Computed values

At the r2SCAN level, SbBS in R3̄m (remark: doubtful: it includes the strain energy of another functional's geometry) shows an E_f of 0.47 eV atom⁻¹. At the HSE06+D3 level, CTe₂ in Pbcn (P = 1 GPa) shows a computed lowest direct bandgap of 1.175 eV. Experimentally, C4H12I4N2 (P-1) at ambient pressure has a volume of 14.31 Å³/atom (85 K, diffraction). According to r2SCAN+D3(BJ), C₄H₁₂I₄N₂ in P1̄ (P = 9 GPa) has a mean atomic volume of 10.6 Å³/atom. According to SevenNet-0 (machine-learned potential), Sc3Sn in Pm-3m has a polycrystalline longitudinal sound velocity of 4.339 km s⁻¹, a transverse acoustic velocity v_T in polycrystalline form of 1.669 km s⁻¹ and a Debye temperature from elastic wave velocities of 198.0 K. At the PBEsol+DMFT level, Fe₃As₂O₈ in P1̄ (-1% equibiaxial strain in (001)) shows a long-time d-shell moment in the paramagnet (maximum over sites) of 3.868 μ_B and a largest instantaneous d-shell magnetic moment of 3.886 μ_B. At the r2SCAN level, InAl2P3 in Imm2 shows a transverse acoustic velocity v_T in polycrystalline form of 3.730 km s⁻¹ and a Debye temperature from elastic wave velocities of 440.7 K. At the PBEsol+D3(BJ) level, BeCaPH in P3m1 shows a direction-averaged hole mass m_h (harmonic mean) of 0.325 m_0. In experiments on BaS (NaCl structure, Fm-3m), the smallest direct gap is 3.94 eV (2 K, at X). According to HSE06, BaS in P63mc has a computed lowest direct bandgap of 3.582 eV. At the r2SCAN level, Ir₃Ru₃V₂ in R3̄m shows a D(E) averaged from about 0.2 eV below to about 0.2 eV above E_F of 0.764 states/eV per atom. At the SG4 level, Ga₃Zn₃Cu₂ in R32 (in the Ag₂Zn₃Ga₃ lattice) shows a D(E) averaged from about 0.2 eV below to about 0.2 eV above E_F of 0.225 states/eV per atom. At the PBEsol level, Hf4Mn in Ibam (+0.5% biaxial strain in the (001) plane) shows a D(E) averaged from about 0.2 eV below to about 0.2 eV above E_F of 1.183 states/eV per atom, a spin polarization near the Fermi level of -5.97 %, a max. atomic spin moment m_s of 0.776 μ_B, an E_strained − E_unstrained of 0.496 meV atom⁻¹ and an avg. in-plane stress (+ = tension) of 0.824 GPa. Measurements on CdTe (F-43m) find a volume of 34.01 Å³/atom (diffraction). According to r2SCAN, rock-salt CdTe in Fm-3m has a mean atomic volume of 28.2 Å³/atom. According to PBEsol, SrAu2GeS2Se2 in P21212 (P21212 order with 54% unlike pairs) has a direction-averaged hole mass m_h (harmonic mean) of 0.469 m_0. At the LDA level, Mn₂ScB₆ in Immm (FM state) shows a magnetic moment of 0.10 μ_B/atom. According to PET-OMat-S (machine-learned potential), CrRbS₂ in C2/c (remark: doubtful: it relaxed to a cell whose proportions differ from the given one's by over 8%) has a mean atomic volume of 27.4 Å³/atom. At the PET-OMAD-S (machine-learned potential) level, Nb₂TaTi₃GeSi₂ in Cm shows a mean atomic volume of 15.7 Å³/atom. At the GLLB-SC level, Cd2HgZnS4 in Pm (-3% biaxial strain in the (001) plane) shows a computed energy gap of 1.76 eV. According to PET-OMat-S (machine-learned potential), NbTi in Pmmn has a mean atomic volume of 17.7 Å³/atom. According to MGGAC, InLuCl₂Br₄ in C2 has a computed lowest direct bandgap of 4.084 eV. According to DD-PBE0, Ag₂POF₅ in Imm2 (in the Ag₂AsOF₅ lattice) has a computed lowest direct bandgap of 6.468 eV. According to r2SCAN, Al₆Nb in C2/m has a bulk elastic modulus of 105 GPa. At the HSE06 level, NiPtCo₂ in Pmmm (remark: doubtful: it includes the strain energy of another functional's geometry) shows an E_f of -0.23 eV atom⁻¹. According to MACE-MPA-0 (machine-learned potential), PdRh₄Si₂ in R3̄m has a modulus of rigidity (Hill average) of 31.68 GPa, a Hill Young's modulus E_H of 90.13 GPa, a C11 of 266.0 GPa, a C12 of 237.1 GPa, a C13 of 158.2 GPa and a C33 of 194.8 GPa. Experiment gives I (Cmce) a volume of 41.15 Å³/atom (100 K, diffraction). At the r2SCAN+rVV10 level, I in I4/mmm shows a mean atomic volume of 38.3 Å³/atom.